Task: estimate the r2SCAN meta-GGA result for a (001)-oriented surface of orthorhombic MgZnAlO2(BO3) (Pbam, No. 55).
Answer: specific surface energy 1.17 J m⁻²

Q: What does r2SCAN meta-GGA give for hexagonal Zr5As4 (P63/mcm, No. 193)?
A: The total magnetic moment per atom is 0.00 μ_B/atom.

Q: What does r2SCAN+rVV10 give for Heusler Fe2VGa?
A: The theoretical electronic band gap is 0.00 eV.

Q: What does r2SCAN meta-GGA give for triclinic LiSr2IrO6 (P1, No. 1)?
A: The shear elastic modulus is 34 GPa and the modulus of elasticity is 89 GPa.

Q: What does the study of adsorption in HSE06 (starting from r2SCAN's structures) give for a (100)-oriented surface of cubic iron(III) molybdate (Fe2Mo3O12) (Ia-3d, No. 230)?
A: The ΔE_ads(OH) at the HSE06 level is 2.15 eV.

Q: What does r2SCAN meta-GGA give for tetragonal barium lutetium tantalate (Ba2LuTaO6) (I4/m, No. 87)?
A: The density ρ is 8.16 g/cm^3, the formation energy ΔE_cp relative to the most competing phases is -99 meV atom⁻¹ and the E_coh per atom is 6.80 eV/atom.

Task: estimate the r2SCANh result for BaNb2O6 (C2/m).
Answer: V/N 15.6 Å³/atom
When BaNb2O6 (P21/c) is measured, the volume is 13.86 Å³/atom (diffraction).

Q: What does r2SCAN+rVV10 give for the (11-20) surface of CsNO3 (P31)?
A: The specific surface energy is 0.28 J m⁻².

Q: What does r2SCAN meta-GGA give for hexagonal RhPtAs (P-62m, No. 189)?
A: The density ρ is 13.47 g/cm^3, the E_coh per atom is 4.90 eV/atom and the density of states at the Fermi level is 0.328 per eV per atom.

Q: What does r2SCAN meta-GGA give for monoclinic Zn19Hf11Zr8TaN40 (Cm, No. 8)?
A: The density ρ is 8.03 g/cm^3, the formation energy ΔE_cp relative to the most competing phases is 37 meV atom⁻¹, the E_coh per atom is 5.46 eV/atom and the density of states at the Fermi level is 0.14 per eV per atom.

Q: What does r2SCAN, without spin-orbit coupling, at 300 K give for NaBiTiO4 (P21/c)?
A: The electron density-of-states effective mass is 3.19 m_e and the hole DOS mass is 9.19 m_e.

Task: estimate the r2SCAN+U result for CuZnVO4 (Imma).
Answer: density ρ 5.50 g/cm^3 and formation energy ΔE_cp relative to the most competing phases 52 meV atom⁻¹

Q: What does optB86b-vdW give for monoclinic Lu2I2Cl (C2/m, No. 12)?
A: The density ρ is 6.55 g/cm^3 and the formation energy ΔE_cp relative to the most competing phases is 72 meV atom⁻¹.

Q: What does r2SCAN meta-GGA give for LaMoSbO6 (P-1)?
A: The V/N is 14.4 Å³/atom.

Q: What does r2SCAN meta-GGA give for monoclinic Ag6AuSc5(SeO4)12 (C2/m, No. 12)?
A: The density ρ is 4.37 g/cm^3, the formation energy ΔE_cp relative to the most competing phases is 29 meV atom⁻¹ and the E_coh per atom is 4.02 eV/atom.

Q: What does r2SCAN meta-GGA give for rhombohedral BaNbF6 (R-3, No. 148)?
A: The density ρ is 4.85 g/cm^3, the formation energy ΔE_cp relative to the most competing phases is 42 meV atom⁻¹ and the E_coh per atom is 5.38 eV/atom.